Simulation summary

r²SCAN predicts that Sr2HfSnO6 [Fm-3m] (at 4 GPa) has an atomic volume of 13.3 Å³/atom.
GGA-PBE gives W (tungsten) [I4/mmm] an atomic volume of 16.5 Å³/atom. As measured, W (Im-3m) has a volume of 15.85 Å³/atom (diffraction).
GGA-PBEsol predicts that Ti$_6$BSi$_2$ [P$\bar{6}$2m] ((0001) biaxial strain, ε = +1.6%) has an atomic volume of 14.5 Å³/atom. Measurements on unstrained Ti6BSi2 (P-62m) find a volume of 14.86 Å³/atom (diffraction).
GGA-PBE gives YScInN3 [P3m1] an atomic volume of 13.0 Å³/atom.
r²SCAN gives HfZrAlN$_3$ [P3m1] an atomic volume of 10.7 Å³/atom.
GGA-PBEsol predicts that hexagonal antiperovskite SbBa3N [P63/mmc] has an atomic volume of 31.7 Å³/atom.
r²SCAN predicts that TaSi$_2$C$_3$ [P3m1] ((0001) biaxial strain, ε = -2.4%) has an atomic volume of 11.2 Å³/atom.
PBE+D3(BJ) predicts that HfSeTe [P3m1] (uniaxially strained by -1.5% along [1$\bar{1}$00]) has an atomic volume of 26.2 Å³/atom.
r²SCAN predicts that CoNi4Si10 [Immm] has an atomic volume of 12.8 Å³/atom.
r²SCAN gives Li$_2$PdBr$_4$ (lithium tetrabromopalladate(II)) [P4/mmm] an atomic volume of 26.2 Å³/atom.
rigid-ion Morse (force field) predicts that GeSi2O6 [C2] (+2% biaxial strain in the (001) plane) has an atomic volume of 14.3 Å³/atom.
GGA-PBEsol predicts that CrVO4-type PVO$_4$ ((001) biaxial strain, ε = -0.75%) has an atomic volume of 10.6 Å³/atom. In experiments on unstrained PVO4 (Cmcm), the volume is 10.65 Å³/atom (diffraction).
rev-vdW-DF2 predicts that cubic titanium hydride (P = 3 GPa) has an atomic volume of 7.0 Å³/atom. In experiments on TiH2 (Fm-3m) at ambient pressure, the volume is 7.25 Å³/atom (diffraction).
GGA-PBE gives HfC (hafnium carbide) [P6$_3$mc] ((0001) biaxial strain, ε = -1.5%) an atomic volume of 15.7 Å³/atom.
PBE+D3(BJ) gives TlGaSeTe [R3m] an atomic volume of 30.0 Å³/atom.
r2SCAN+rVV10 predicts that In2PSb [P-4m2] has an atomic volume of 29.9 Å³/atom.
PET-OMAD-S (machine-learned potential) gives Ti$_4$GeSi$_7$ [C2] (uniaxially strained by -3% along [001]) an atomic volume of 13.8 Å³/atom.
GGA-PBEsol gives In$_2$Ga$_5$AlN$_8$ [Cm] an atomic volume of 12.2 Å³/atom.
GFN1-xTB (tight binding) gives InAl3P2As2 [Pmm2] (-0.8% uniaxial strain along [100]) an atomic volume of 22.6 Å³/atom.
GGA-PBEsol gives CaMgOS [R3m] (P = 7.5 GPa) an atomic volume of 14.4 Å³/atom.
GGA-PBE predicts that HfVW$_2$Si$_4$ [Pmm2] has an atomic volume of 15.3 Å³/atom.
GGA-PBEsol predicts that PtCoGeSi [Pm] ((100) biaxial strain, ε = +3%) has an atomic volume of 14.2 Å³/atom.
SevenNet-0 (machine-learned potential) predicts that β-potassium carbonate [C2/c] (uniaxially strained by +0.5% along [010]) has an atomic volume of 16.4 Å³/atom. Experimentally, unstrained K2CO3 (P21/c) has a volume of 15.71 Å³/atom (diffraction).
RPBE predicts that NiSi (nickel monosilicide) [Fm$\bar{3}$m] has an atomic volume of 13.8 Å³/atom. In the lab, NiSi (Pnma) shows a volume of 12.15 Å³/atom (diffraction).